Q: What does DFT (r2SCAN) give for Mn4AlN5 [R-3m]?
A: The shear modulus is 127 GPa and the modulus of elasticity is 316 GPa.

Task: estimate the the study of doping limits (r²SCAN, against HSE06's band edges) result for La3SbS6 [P63].
Answer: lowest Fermi level attainable by p-type doping, referenced to the VBM 1.00 eV, n-type doping limit (E_CBM − E_F) 0.44 eV and lower of the two doping limits, each measured into the gap from its band edge 0.44 eV

Experimentally, YSF (P63/mmc) has a volume of 19.75 Å³/atom (diffraction).
Q: What does r²SCAN+rVV10 give for YSF [P213]?
A: The volume per atom is 18.6 Å3/atom.

Task: estimate the HSE06+D3 result for BSe [R-3m, rhombohedral].
Answer: magnetic moment 0.00 μB/atom